Computed values

MgSiO3 post-perovskite (Cmcm), +1% uniaxial strain along [010] by r2SCAN meta-GGA -> longest distance from Mg to its first shell of neighbours 2.284 Å, mean transverse strain -0.116 %
delafossite PdCoO2 (R-3m), at 7.5 GPa by r2SCAN+rVV10 -> density of states within about 0.2 eV of the Fermi level 0.109 states/eV per atom, Drude plasma energy (mean over directions) 3.963 eV, Drude plasma energy (in the basal plane) 4.851 eV, resistivity times mean free path, ρλ (mean over directions) 22.68 10⁻¹⁶ Ω m², resistivity times mean free path, ρλ (in the basal plane) 15.14 10⁻¹⁶ Ω m², resistivity times mean free path, ρλ (along c) 6381 10⁻¹⁶ Ω m² [experiment: PdCoO2 (R-3m): plasma energy = 0.285 eV (along c, at room temperature, from a fit to reflectance spectra, on a single crystal); PdCoO2 (R-3m) at ambient pressure: plasma energy = 4.09 eV (single crystal, in the basal plane, Drude fit to the optical conductivity)]
InSbS2Se (P21/m, #11) by sX-LDA -> volume 26 Å³ per atom
gamma-InSe (R3m), -1% biaxial strain in the (0001) plane by PET-OMat-S+D3(BJ) (machine-learned potential) -> volume 29 Å³ per atom